CdGeP2 [P-4m2] / r2SCAN0 (remark: doubtful) / calculated Eg 1.26 eV; vs lab value: CdGeP2 (I-42d): band gap 1.8 eV